We ran r²SCAN on InAlO3 (Pnma) and found that its formation energy is -2.53 eV/atom.

We ran Boltzmann equation in the hybrid HSE06, with Sb's mass set to 74.9 on BeZnGe$_2$Sb$_4$ (I-42m, #121) (temperature: 300, mass of: Sb, mass: 74.9) (remark: without scattering by electrons; metallic, and in good metals electrons carry most of the heat; the lattice part leaves out scattering by electrons, so may be too high) and found that its mean lattice thermal conductivity at 300 K by the Boltzmann equation in HSE06, with one element's mass changed is 23.42 W/(m K), its lattice thermal conductivity in its best direction at 300 K by the Boltzmann equation in HSE06, with one element's mass changed is 24.40 W/(m K), its lattice thermal conductivity in its worst direction at 300 K by the Boltzmann equation in HSE06, with one element's mass changed is 21.46 W/(m K), its ratio of the best direction's lattice thermal conductivity to the worst's at 300 K by the Boltzmann equation in HSE06, with one element's mass changed is 1.14, its mean lattice thermal conductivity with one isotope of each element at 300 K by the Boltzmann equation in HSE06, with one element's mass changed is 24.64 W/(m K) and its lattice thermal conductivity along a at 300 K by the Boltzmann equation in HSE06, with one element's mass changed is 24.40 W/(m K).

We ran HSE06 with spin-orbit coupling where it matters, averaged at 300 K on BaSn$_2$P$_2$ (P4$_2$mc, #105) (carriers: holes) and found that its mean hole mass in HSE06 is 0.62 mₑ.

We ran r²SCAN on V$_6$MoMn (P4/mmm, #123) and found that its largest atomic moment is 2.04 μB, its magnetisation is 0.00 T, its size of the spin polarisation at Fermi level is 0.00 % and its lead of parallel spins over the best other order is -10 meV per magnetic atom.

We ran r²SCAN on Ti$_4$TaN$_5$ (I4/m, #87) and found that its formation energy is -1.78 eV/atom.

We ran Boltzmann equation in r2SCAN+rVV10, with Hg's mass set to 112.4 on HgZnSi$_2$As$_4$ (I-4, #82) (temperature: 300, mass of: Hg, mass: 112.4) and found that its share of the lattice thermal conductivity that is tunnelling between modes at 300 K by the Boltzmann equation in r2SCAN, with one element's mass changed is 1.63 %, its share of the heat-carrying phonons' scattering that is by four-phonon collisions at 300 K by the Boltzmann equation in r2SCAN, with one element's mass changed is 19.5 %, its free path beyond which half of the heat is carried at 300 K by the Boltzmann equation in r2SCAN, with one element's mass changed is 126.7 nm, its lattice thermal conductivity along a at 300 K by the Boltzmann equation in r2SCAN, with one element's mass changed is 6.78 W/(m K), its lattice thermal conductivity along b at 300 K by the Boltzmann equation in r2SCAN, with one element's mass changed is 6.78 W/(m K) and its lattice thermal conductivity along c at 300 K by the Boltzmann equation in r2SCAN, with one element's mass changed is 5.25 W/(m K).

We ran HSE on La$_2$SnTe (R-3m, #166) (temperature: 300) and found that its share of the heat-carrying phonons' scattering that is by four-phonon collisions at 300 K by the Boltzmann equation in HSE06 is 17.0 %, its free path beyond which half of the heat is carried at 300 K by the Boltzmann equation in HSE06 is 43.3 nm and its rise in the lattice thermal conductivity in HSE06 at 300 K with one isotope of each element is 4.4 %.

We ran HSE on Cd$_5$Al$_2$Te$_8$ (I-4m2, #119) and found that its formation energy is -0.58 eV/atom.

When a (11-26)-oriented surface of HgNiF$_6$ (R-3, #148) (spin polarization neglected) is calculated with r2SCAN+U (remark: perhaps lowered by a distortion), the surface energy is 0.41 J/m2.

We ran DFT-LDA on δ-AuSn (P6$_3$/mmc, #194) and found that its volume is 21.9 Å³/atom. Measurements on it find a volume of 22.35 Å³/atom (diffraction).

We ran r²SCAN on Sc$_2$AsS (R-3m, #166) and found that its resistivity at 300 K of a square wire 8 nm wide in r2SCAN, with any correction for spin-orbit coupling is 37.0 μΩ cm, its Drude lifetime of the electrons at 300 K in r2SCAN, with any correction for spin-orbit coupling is 11.0 fs, its phonon-limited resistivity at 77 K by Ziman's formula in r2SCAN, with any correction for spin-orbit coupling is 1.93 μΩ cm, its plasma energy in r2SCAN, with any correction for spin-orbit coupling is 4.93 eV, its rise of the phonon-limited resistivity with temperature at 300 K in r2SCAN, with any correction for spin-orbit coupling is 0.384 % per K and its ratio of the highest to the lowest resistivity by direction is 1.10.

We ran r2SCAN+rVV10 on stibnite Sb2S3 (Pnma) and found that its density is 4.57 g/cm³, its energy above competing phases is -68 meV/atom and its cohesive energy is 3.28 eV/atom. In experiments on it, the density is 4.6 g/cm³ (black, 298 K) and the cohesive energy is 3.12 eV per atom (heats of formation).

When Zn$_3$MnS$_4$ (I-42m, #121) is calculated with HSE, the computed band gap is 3.32 eV.

When Sc$_2$ZnN (Cmcm, #63) is calculated with anisotropic Eliashberg theory in r2SCAN, the superconducting temperature by anisotropic Eliashberg theory in r2SCAN, with any correction for spin-orbit coupling is 0.2 K.

We ran r²SCAN on a (20-21)-oriented surface of Ru$_3$Rh (P6$_3$/mmc, #194) and found that its work function is 4.96 eV.

When YMnW$_2$O$_8$ (P-1, #2) is calculated with r2SCAN+U, the magnetic moment is 0.00 μB/atom.